First-principles data

Calculations on F incorporated on the N sublattice (site 2 of 2) in trigonal TaNbN (P31m) (on 1 of 9 sublattice sites) with DFT (PBE) yield a N(E) within ~0.4 eV of EF of 0.480 states/eV per atom.
With WC, we obtain for rhombohedral LaAlFe2O6 (R32) a N(E) within ~0.4 eV of EF of 0.449 states/eV per atom, a degree of spin polarisation around EF of -64.88 % and a maximum atom-resolved spin moment of 2.591 μB.
Calculations on trigonal Ge2Sn (P3m1) with DFT (PBE) (remark: doubtful) yield a N(E) within ~0.4 eV of EF of 0.096 states/eV per atom.
With DFT (r2SCAN), we obtain for neutral S on the Ta site in a sheet of TaS2 (36-atom simulation cell) a N(E) within ~0.4 eV of EF of 0.400 states/eV per atom.
Calculations on fcc Ni with DFT (PBE) yield a N(E) within ~0.4 eV of EF of 1.550 states/eV per atom, a degree of spin polarisation around EF of -68.34 %, a maximum atom-resolved spin moment of 0.648 μB, an intraband plasma frequency ωp (isotropic average) of 6.957 eV and a mean ρ0 × λ over crystal directions of 4.171 10⁻¹⁶ Ω m². Experiment gives it an ordered moment of 0.62 μB (for Ni, neutron scattering) and a plasma energy of 4.88 eV (Drude fit by eye to infrared optical constants). Experiment gives Ni (Fm-3m) a product of resistivity and mean free path of 18.3 10⁻¹⁶ Ω m² (film, 295 K, by Fuchs' model, Fuchs-Sondheimer fit of resistivity against thickness).
Calculations on monoclinic ordered NiSi0.75Ge0.25 (Pm) with LAK yield a N(E) within ~0.4 eV of EF of 0.263 states/eV per atom.
With DFT (PBEsol), we obtain for Sc incorporated on the Ca sublattice in hexagonal CaIn2 (P63/mmc) (on 1 of 12 sublattice sites) a N(E) within ~0.4 eV of EF of 0.261 states/eV per atom.
With rev-vdW-DF2, we obtain for trigonal ZrNbS3Te (P3m1) a N(E) within ~0.4 eV of EF of 0.748 states/eV per atom.
With DFT (PBE), we obtain for Zn incorporated on the Al sublattice (next to 3 Al and 11 Li) in monoclinic Li5Al4 (C2/m) (on 1 of 32 sublattice sites) a N(E) within ~0.4 eV of EF of 0.166 states/eV per atom.
Calculations on Ru incorporated on the Co sublattice in hexagonal TiCoSi (P-62m) (16.7% Ru doping) with revPBE yield a N(E) within ~0.4 eV of EF of 0.674 states/eV per atom and a maximum atom-resolved spin moment of 0.014 μB.
Calculations on monoclinic Sr5SbP2O12 (P2/m) with DFT (PBE) yield a N(E) within ~0.4 eV of EF of 0.106 states/eV per atom.
Calculations on rhombohedral Sr6MgCdIr2O12 (R32) with DFT (LDA) (remark: doubtful) yield a N(E) within ~0.4 eV of EF of 0.365 states/eV per atom and a degree of spin polarisation around EF of -30.78 %.